Computed values

Formula & Space group & System & Theory & Mean atomic volume [Å^3/atom] & experiment \\
\hline
Al$_{6}$CuNi$_{4}$Pt & Pm & uniaxial strain ε = +0.5% along [010] & PET-OMat-S (machine-learned potential) & 12.7 & - \\
MnFeV2O7 & C2 & - & GGA-PBE & 12.4 & - \\
V$_{3}$Ti$_{10}$Ge & P6$_{3}$/mmc & - & GGA-PBE & 16.7 & - \\
La$_{4}$N$_{2}$O$_{3}$ & P$\bar{6}$m2 & P = 3 GPa & GGA-PBE & 17.9 & - \\
osbornite (titanium mononitride) & - & - & GGA-PBE & 9.6 & volume 9.51 Å³/atom (diffraction) \\
OsNbO$_{4}$ & Cmmm & uniaxial strain ε = +2% along [100] & r²SCAN & 11.3 & - \\
YLuAl2O6 & P-3m1 & +1% biaxial strain in the (10-10) plane & GGA-PBEsol & 11.6 & - \\
hexagonal zinc(II) selenide & - & +3% (0001) biaxial strain & GGA-PBEsol & 23.4 & unstrained ZnSe (P63mc): volume 22.39 Å³/atom (diffraction) \\